Calculated properties

compound	symmetry	case	experiment	theory	V/N [Å³ per atom]
Sn5C4Ge	R3m	-	-	DFT-LDA	18
reidite (SiZrO4)	I4_1/a	3 GPa	SiZrO4 (I41/a) at ambient pressure: volume = 10.09 Å³/atom (diffraction)	rigid-ion Morse (force field)	10
cobalt ruthenium silicide (CoRu3Si4)	Pm	-	-	PET-OMat-S (machine-learned potential)	13
La2SnN2S2	P-6m2	at 3 GPa	-	PET-OMAD-S (machine-learned potential)	19
zirconium ruthenium carbide (ZrRuC)	P-62m	-1.2% biaxial strain parallel to (11-20)	-	PET-OMat-S (machine-learned potential)	13
Ba3Al3SiGe2	R32	+4.5% biaxial strain parallel to (0001)	-	PET-MAD-S 1.6 (machine-learned potential)	30
NaIF2	R-3m	-	-	DFT (PBEsol)	23
15R-SiC	R3m	-	SiC (P3m1): volume = 10.35 Å³/atom (diffraction)	DFT (r2SCAN)	10
SrMg2 Laves phase	-	-	volume = 31.40 Å³/atom (diffraction)	DFT (PBEsol)	30
Ga5AlNAs5	Pm	-	-	GFN1-xTB (tight binding)	21
CaHf2W2S6	P4/mmm	at 5 GPa	-	CHGNet 0.3.0 (machine-learned potential)	18
iridium nickel silicide (IrNi7Si8)	Cm	-	-	PET-OMat-S (machine-learned potential)	12